Simulation summary

Compound, Space group, Functional, Remark, Result, measured
KP4N7, #62, HSE06 hybrid DFT, -, high-frequency dielectric constant ε∞ 3.74; index of refraction (n) 1.93; birefringence 0.017; sub-bandgap reflectance 0.101; optical polarizability 16.1 Å³ per formula unit, -
LiB6C, #38, HSE06 hybrid DFT, -, high-frequency dielectric constant ε∞ 6.74; index of refraction (n) 2.60; birefringence 0.422; sub-bandgap reflectance 0.197; optical polarizability 9.31 Å³ per formula unit, -
AuRhO2, #194, HSE06 hybrid DFT, -, high-frequency dielectric constant ε∞ 8.88; index of refraction (n) 2.98; birefringence 0.387; sub-bandgap reflectance 0.247; optical polarizability 8.78 Å³ per formula unit, -
Gd2TiO5, #14, HSE06 hybrid DFT, -, high-frequency dielectric constant ε∞ 3.82; index of refraction (n) 1.95; birefringence 0.116; sub-bandgap reflectance 0.104; optical polarizability 13.3 Å³ per formula unit, -
K2AgSb, Cmcm, r2SCAN and r2SCAN+rVV10, -, high-frequency dielectric constant ε∞ 6.57; ionic dielectric constant ε_ion 3.83; index of refraction (n) 2.56; birefringence 0.532; sub-bandgap reflectance 0.192; optical polarizability 20.7 Å³ per formula unit, -
TiAs2O7, #15, r2SCAN meta-GGA, -, high-frequency dielectric constant ε∞ 4.00; ionic dielectric constant ε_ion 13.1; index of refraction (n) 2.00; birefringence 0.117; sub-bandgap reflectance 0.111; optical polarizability 15.1 Å³ per formula unit, -
Sr3P6O6N8, P-3, HSE06 hybrid DFT, -, high-frequency dielectric constant ε∞ 3.39; index of refraction (n) 1.84; birefringence 0.079; sub-bandgap reflectance 0.088; optical polarizability 29.6 Å³ per formula unit, -
AgNb2F12, P-1, HSE06 hybrid DFT, -, high-frequency dielectric constant ε∞ 2.44; index of refraction (n) 1.56; birefringence 0.086; sub-bandgap reflectance 0.048; optical polarizability 16.2 Å³ per formula unit, -
Sr2CuCrO3S, #129, r2SCAN and HSE06, -, high-frequency dielectric constant ε∞ 4.87; ionic dielectric constant ε_ion 10.0; index of refraction (n) 2.21; birefringence 0.058; sub-bandgap reflectance 0.142; optical polarizability 15.7 Å³ per formula unit, -
YScSi4CN6, #186, r2SCAN meta-GGA, has imaginary modes, high-frequency dielectric constant ε∞ 5.63; index of refraction (n) 2.37; birefringence 0.071; sub-bandgap reflectance 0.166; optical polarizability 21.2 Å³ per formula unit; highest LO frequency of the IR-active modes 1009 1/cm, -
Ba2CuIrO6, I4/m, HSE06 hybrid DFT, -, high-frequency dielectric constant ε∞ 6.05; index of refraction (n) 2.46; birefringence 0.219; sub-bandgap reflectance 0.178; optical polarizability 19.9 Å³ per formula unit, -
Y3CuSiS7, P63, HSE06 hybrid DFT, -, high-frequency dielectric constant ε∞ 6.45; index of refraction (n) 2.54; birefringence 0.047; sub-bandgap reflectance 0.189; optical polarizability 37.2 Å³ per formula unit, -
MgGaF5, #20, r2SCAN meta-GGA, -, high-frequency dielectric constant ε∞ 2.13; ionic dielectric constant ε_ion 4.02; index of refraction (n) 1.46; birefringence 0.021; sub-bandgap reflectance 0.035; optical polarizability 5.01 Å³ per formula unit, -
ZnMnTeSe, #160, HSE06 hybrid DFT, -, high-frequency dielectric constant ε∞ 6.26; index of refraction (n) 2.50; birefringence 0.040; sub-bandgap reflectance 0.184; optical polarizability 16.1 Å³ per formula unit, -
CoSb2O6, #136, r2SCAN+U and HSE06, -, high-frequency dielectric constant ε∞ 4.10; ionic dielectric constant ε_ion 6.29; index of refraction (n) 2.03; birefringence 0.102; sub-bandgap reflectance 0.115; optical polarizability 12.3 Å³ per formula unit, -
2H-SnS2, -, r2SCAN and r2SCAN+rVV10, -, high-frequency dielectric constant ε∞ 6.72; ionic dielectric constant ε_ion 6.43; index of refraction (n) 2.59; birefringence 0.462; sub-bandgap reflectance 0.197; optical polarizability 10.8 Å³ per formula unit, "electronic permittivity 7.6 (in the basal plane), refractive index 2.85 (in the basal plane), size of the birefringence 0.69 (CdI2 type, single crystal, at 690 nm)"
MnFeF5, #15, r2SCAN+U and HSE06, -, high-frequency dielectric constant ε∞ 2.57; ionic dielectric constant ε_ion 9.21; index of refraction (n) 1.60; birefringence 0.132; sub-bandgap reflectance 0.053; optical polarizability 7.54 Å³ per formula unit, -
Ba2CaSnTe4, #10, r2SCAN and r2SCAN+rVV10, -, high-frequency dielectric constant ε∞ 7.64; ionic dielectric constant ε_ion 15.4; index of refraction (n) 2.76; birefringence 0.137; sub-bandgap reflectance 0.220; optical polarizability 49.3 Å³ per formula unit, -
CaPb2UO6, #14, r2SCAN meta-GGA, -, high-frequency dielectric constant ε∞ 5.18; ionic dielectric constant ε_ion 32.5; index of refraction (n) 2.28; birefringence 0.118; sub-bandgap reflectance 0.152; optical polarizability 21.9 Å³ per formula unit, -
ZnAlSbTe, #160, HSE06 hybrid DFT, -, high-frequency dielectric constant ε∞ 8.64; index of refraction (n) 2.94; birefringence 0.020; sub-bandgap reflectance 0.242; optical polarizability 19.7 Å³ per formula unit, -
K2PdSe2, Immm, r2SCAN and r2SCAN+rVV10, -, high-frequency dielectric constant ε∞ 5.92; ionic dielectric constant ε_ion 3.12; index of refraction (n) 2.43; birefringence 1.091; sub-bandgap reflectance 0.174; optical polarizability 19.6 Å³ per formula unit, -
TlBa2YCu2O7, P4/mmm, HSE06 hybrid DFT, -, high-frequency dielectric constant ε∞ 4.95; index of refraction (n) 2.23; birefringence 0.098; sub-bandgap reflectance 0.144; optical polarizability 25.2 Å³ per formula unit, -
Ti(N3)Cl3, #2, HSE06 hybrid DFT, -, high-frequency dielectric constant ε∞ 3.49; index of refraction (n) 1.87; birefringence 0.215; sub-bandgap reflectance 0.092; optical polarizability 14.9 Å³ per formula unit, -
BaAuF4, I4/mcm, r2SCAN and HSE06, -, high-frequency dielectric constant ε∞ 2.52; ionic dielectric constant ε_ion 4.06; index of refraction (n) 1.59; birefringence 0.050; sub-bandgap reflectance 0.051; optical polarizability 8.71 Å³ per formula unit, -
NaBa4Bi3O12, Im-3m, HSE06 hybrid DFT, -, high-frequency dielectric constant ε∞ 4.29; index of refraction (n) 2.07; birefringence 0.000; sub-bandgap reflectance 0.122; optical polarizability 39.1 Å³ per formula unit, -
Sr2SnO4, #64, r2SCAN meta-GGA, -, high-frequency dielectric constant ε∞ 3.64; ionic dielectric constant ε_ion 14.2; index of refraction (n) 1.91; birefringence 0.018; sub-bandgap reflectance 0.097; optical polarizability 11.6 Å³ per formula unit, -
BaSrMgSbAs, #36, r2SCAN and r2SCAN+rVV10, -, high-frequency dielectric constant ε∞ 8.41; ionic dielectric constant ε_ion 6.33; index of refraction (n) 2.90; birefringence 0.092; sub-bandgap reflectance 0.237; optical polarizability 28.2 Å³ per formula unit, -
PbCu2O2, #15, r2SCAN meta-GGA, -, high-frequency dielectric constant ε∞ 7.98; ionic dielectric constant ε_ion 8.63; index of refraction (n) 2.82; birefringence 0.142; sub-bandgap reflectance 0.228; optical polarizability 12.6 Å³ per formula unit, -
HgCo(SCN)4, #82, HSE06 hybrid DFT, -, high-frequency dielectric constant ε∞ 3.56; index of refraction (n) 1.89; birefringence 0.218; sub-bandgap reflectance 0.094; optical polarizability 31.1 Å³ per formula unit, -
AlSbSe3, #36, r2SCAN and r2SCAN+rVV10, -, high-frequency dielectric constant ε∞ 8.30; ionic dielectric constant ε_ion 12.9; index of refraction (n) 2.88; birefringence 0.546; sub-bandgap reflectance 0.235; optical polarizability 23.3 Å³ per formula unit, -
BaGa12O19, #186, HSE06 hybrid DFT, -, high-frequency dielectric constant ε∞ 3.76; index of refraction (n) 1.94; birefringence 0.023; sub-bandgap reflectance 0.102; optical polarizability 38.4 Å³ per formula unit, -
ZnTiO3, #36, HSE06 hybrid DFT, -, high-frequency dielectric constant ε∞ 4.88; index of refraction (n) 2.21; birefringence 0.135; sub-bandgap reflectance 0.142; optical polarizability 7.10 Å³ per formula unit, -